Simulation summary

When GeSi7 in P-4m2 is calculated with GFN1-xTB (tight binding), the atomic volume is 22.2 Å3/atom.
We ran PET-OMAD-S (machine-learned potential) on SrH2 in Fm-3m, no. 225 and found that its B0 is 36 GPa. In experiments on SrH2 (P63/mmc), the bulk modulus is 42.4 GPa (extrapolated to zero pressure from above about 7 GPa, at room temperature, by x-ray diffraction under compression, on a powder).
When ordered Ga0.5Al0.5N in P3m1, no. 156 ((0001) biaxial strain, ε = -2.4%) is calculated with r2SCAN+D3(BJ), the hole effective mass mh* harmonically averaged over directions is 0.595 m_0.
When Ga2InSb3 in I-4m2, no. 119 is calculated with PBEsol, the formation energy is -0.09 eV per atom.
We ran PBEsol on MgBe7 in P-6m2 and found that its formation energy is 0.26 eV per atom.
We ran PBEsol on zinc-blende CdTe in F-43m (-1% biaxial strain in the (001) plane) and found that its atomic volume is 34.0 Å3/atom. Experiment gives unstrained CdTe (F-43m) a volume of 34.01 Å³/atom (diffraction).
When Al2MgGeN4 in I-4, no. 82 (in the unit cell of MgGa2GeN4) is calculated with r2SCAN (remark: doubtful), the hole effective mass mh* harmonically averaged over directions is 1.594 m_0.
We ran PBEsol on BiSr2 in I4/mmm, no. 139 and found that its formation energy is -0.80 eV per atom.